{"formula": "BaCaRu2O6", "sg": "Amm2", "xc": "PBE", "N(E) within ~0.2 eV of E_F [states/eV per atom]": 0.458, "spin polarization P close to the Fermi level [%]": -4.78, "maximum local spin moment [μ_B]": 1.280}
{"formula": "TlGaSSe", "sg": "P-6m2", "case": "-1% uniaxial strain along [1-100]", "xc": "PBE+D3(BJ)", "total energy per atom referenced to zero strain [meV per atom]": 0.550, "longitudinal stress in uniaxial tension (+) or compression (−) [GPa]": -0.631}
{"formula": "CsCl-type CoFe", "xc": "BLYP", "net magnetic moment μ [μB/atom]": 2.28, "experimental value": "saturation moment per atom 2.35 μB (CuZn type, 0 K, ordered state)"}
{"formula": "ZrSSe", "sg": "#156", "case": "-1.2% uniaxial strain along [11-20]", "xc": "optB88-vdW", "frequency of the lowest Γ-point optical mode (negative values denote imaginary frequencies) [cm^-1]": 109.5}
{"formula": "InGa₃TeSe₃", "sg": "#156", "case": "-0.75% biaxial strain in the (0001) plane", "xc": "r2SCAN+rVV10", "total energy per atom referenced to zero strain [meV per atom]": 1.024, "average in-plane stress (tensile positive) [GPa]": -0.814}
{"formula": "CoSi₂", "sg": "#191", "xc": "r2SCAN", "remark": "doubtful: it includes the strain energy of another functional's geometry", "energy difference ΔE with respect to the Cmce phase [meV per atom]": 828.6}
{"formula": "bcc Ta", "case": "+1% biaxial strain in the (001) plane", "xc": "PBEsol", "mass density [g/cm3]": 16.86, "average distance from each atom to its closest neighbor [angstrom]": 2.851, "shortest Ta–neighbor distance in the first coordination shell [angstrom]": 2.851, "distance from Ta to its farthest first-shell neighbor [angstrom]": 2.851, "strain along the (001) plane normal [%]": -1.232, "experimental value": "unstrained Ta (bcc, Im-3m): density 16654 kg/m³, or 16.654 g/cm³ (293 K)"}
{"formula": "CdZn₂Sc₂O₆", "sg": "#160", "xc": "SevenNet-0 (machine-learned potential)", "remark": "without LO-TO splitting", "maximum zone-center phonon frequency (no LO-TO splitting) [cm^-1]": 609}
{"formula": "In2Ga2AlN5", "sg": "R-3m", "xc": "MACE-MPA-0 (machine-learned potential)", "formation energy from the elements [eV/atom]": -0.09}
{"formula": "ε-Ti2N", "sg": "P42/mnm", "xc": "LDA", "average volume per atom [A^3/atom]": 11.8, "experimental value": "volume 12.37 Å³/atom (diffraction)"}
{"formula": "Ag2Pb2Ni3O6", "sg": "P-31m", "xc": "PBE+U", "maximum local spin moment [μ_B]": 1.470}
{"formula": "ZrTi₂O", "sg": "#65", "case": "+3.6% shear strain between [001] and [100]", "xc": "PBE", "N(E) within ~0.2 eV of E_F [states/eV per atom]": 0.742, "total energy per atom referenced to zero strain [meV per atom]": 3.240, "τ [GPa]": 1.797}
{"formula": "6H-BaTiO₃", "case": "+1% uniaxial strain along [1-100]", "xc": "HSE06+D3(BJ)-ATM", "theoretical energy gap [eV]": 3.24, "experimental value": "BaTiO3 (P4mm): band gap 3.3 eV (n-type)"}
{"formula": "ordered Hf₀.₂₅Zr₀.₇₅O₂", "sg": "#115", "xc": "PBE", "theoretical minimum direct band gap [eV]": 4.143}
{"formula": "wurtzite GaP", "xc": "r2SCAN", "theoretical energy gap [eV]": 1.73, "experimental value": "GaP (P63mc): band gap 2.19 eV (nanostructure, film, 10 K, photoluminescence excitation)"}
{"formula": "MoB₄", "sg": "#71", "case": "+2% biaxial strain in the (001) plane", "xc": "PBE", "theoretical energy gap [eV]": 0.00}
{"formula": "pyrite-type SnO2", "sg": "Pa-3", "case": "+2% biaxial strain in the (111) plane", "xc": "rigid-ion Morse (force field)", "total energy per atom referenced to zero strain [meV per atom]": 11.05, "average in-plane stress (tensile positive) [GPa]": 7.655}
{"formula": "BaHfH₆", "sg": "#12", "xc": "r2SCAN", "theoretical energy gap [eV]": 0.42}
{"formula": "kagome FeGe", "case": "spins ferromagnetic", "xc": "PBEsol", "net magnetic moment μ [μB/atom]": 0.65, "experimental value": "FeGe (cubic B20, P213): saturation moment per atom 0.5 μB"}
{"formula": "t-Se", "case": "at 4 GPa", "xc": "PBE+D3(BJ)", "average volume per atom [A^3/atom]": 21.9, "experimental value": "Se (P3221) at ambient pressure: volume 27.10 Å³/atom (diffraction)"}
{"formula": "ZrSiC2", "sg": "P3m1", "xc": "PBE", "harmonic mean of the directional hole effective masses [m₀]": 0.720}
{"formula": "NaBiTi₂O₆", "sg": "#99", "case": "+1.5% biaxial strain in the (001) plane, other dimensions held", "xc": "LDA", "average distance from each atom to its closest neighbor [angstrom]": 1.963, "shortest Na–neighbor distance in the first coordination shell [angstrom]": 2.454, "distance from Na to its farthest first-shell neighbor [angstrom]": 2.781}
{"formula": "ordered Hf₀.₅Ti₀.₅O₂", "sg": "#7", "xc": "LDA", "average volume per atom [A^3/atom]": 10.5}
{"formula": "YTaO₄", "sg": "#4", "xc": "CHGNet 0.3.0 (machine-learned potential)", "average volume per atom [A^3/atom]": 12.3, "experimental value": "YTaO4 (P2/c): volume 12.25 Å³/atom (diffraction)"}